DFT results

monoclinic ordered InP0.5As0.5 (space group #8) by PET-OMAD-S (machine-learned potential) => formation energy -0.2 eV/atom
tetragonal W2VGe3Si3 (space group #107) by PET-OMat-S (machine-learned potential) => formation energy -0.1 eV/atom
monoclinic CrNbP8 (space group #5) by TPSS (remark: doubtful: it includes the strain energy of another functional's geometry) => formation energy -0.3 eV/atom
NbTiSi2 (space group Cmmm) by DFT-PBE => formation energy -0.4 eV/atom
monoclinic In5AlNAs5 (space group #6) by DFT-r2SCAN => formation energy -0.3 eV/atom
monoclinic Mn3Tm2Sb3O14 (space group #12) by PBE+U => formation energy -2.5 eV/atom
orthorhombic Rb6SbPTe8 (space group #38) by rSCAN (remark: doubtful: it includes the strain energy of another functional's geometry) => formation energy -0.8 eV/atom
orthorhombic GeVCSn (space group #25) by DFT-PBE => formation energy 0.5 eV/atom
beta-Si3N4, P63/m before relaxation by SCAN (remark: doubtful: it includes the strain energy of another functional's geometry) => formation energy -1.3 eV/atom [measured: formation enthalpy -828 kJ/mol (powder, 298.15 K, fluorine combustion calorimetry)]
tetragonal Au3Se2 (space group #99) by DFT-PBE (remark: doubtful: it includes the strain energy of another functional's geometry) => formation energy 0.2 eV/atom
rock-salt SnP by DFT (LDA) => formation energy -0.1 eV/atom
La2HfN2Te2 (space group P-6m2) by DFT-PBE => formation energy -1.0 eV/atom
monoclinic Ag5In3O4 (space group #6) by SCAN (remark: doubtful: it includes the strain energy of another functional's geometry) => formation energy -0.5 eV/atom
trigonal ordered HfSe1.5Te0.5 (space group #156) by PBE+D3(BJ) => formation energy -1.2 eV/atom
trigonal SbBAs2 (space group #156) by DFT (LDA) (remark: doubtful: it includes the strain energy of another functional's geometry) => formation energy 0.4 eV/atom
tetragonal MnTl4F7 (space group #119) by PBE+U => formation energy -2.2 eV/atom
PdNiS2 (space group Pmm2) by RPBE (remark: doubtful: it includes the strain energy of another functional's geometry) => formation energy -0.2 eV/atom
tetragonal SiZr2TiO8 (space group #82) by DFT-r2SCAN (remark: doubtful: it includes the strain energy of another functional's geometry) => formation energy -3.5 eV/atom
tetragonal NbTi2Sr3O9 (space group #123) by DFT-r2SCAN (remark: doubtful: it includes the strain energy of another functional's geometry) => formation energy -3.3 eV/atom
rhombohedral NiCo3Li4O8 (space group #166) by PBE+U => formation energy -1.7 eV/atom
orthorhombic TiNbO4 (space group #65) by DFT (LDA) (remark: doubtful: it includes the strain energy of another functional's geometry) => formation energy -3.4 eV/atom
rhombohedral GaLiTe2 (space group #160) by DFT-r2SCAN => formation energy -0.6 eV/atom
monoclinic ordered Sn0.25Ge0.75S0.25Se0.75 (space group #6) by DFT (LDA) (remark: doubtful: it includes the strain energy of another functional's geometry) => formation energy -0.3 eV/atom
trigonal Ta2N3 (space group #164) by PET-OMat-S (machine-learned potential) => formation energy -0.8 eV/atom
tetragonal V2MgCaP4 (space group #123) by DFT-PBE => formation energy -0.3 eV/atom
hexagonal CoZrP (space group #189) by PW91 (remark: doubtful: it includes the strain energy of another functional's geometry) => formation energy -1.1 eV/atom
trigonal VS2 (space group #164) by PET-OMat-S (machine-learned potential) (remark: doubtful: it includes the strain energy of another functional's geometry) => formation energy -0.8 eV/atom
monoclinic Zn3CuO4 (space group #6) by DFT-PBE => formation energy -1.1 eV/atom
monoclinic LuGa3O6 (space group #8) by DFT-r2SCAN (remark: doubtful: it includes the strain energy of another functional's geometry) => formation energy -2.4 eV/atom
orthorhombic Mo2VTaP4 (space group #25) by DFT (LDA) (remark: doubtful: it includes the strain energy of another functional's geometry) => formation energy -0.9 eV/atom
tetragonal In2NSb (space group #115) by r²SCAN+rVV10 (remark: doubtful: it includes the strain energy of another functional's geometry) => formation energy 0.2 eV/atom
rhombohedral Ga2Ca (space group #166) by DFT-PBE (remark: doubtful: it includes the strain energy of another functional's geometry) => formation energy -0.3 eV/atom [measured: Ga2Ca (P63/mmc): formation enthalpy -116 kJ/mol, or -0.402 eV per atom (give or take 0.05, at 298 K, by liquid-gallium solution calorimetry)]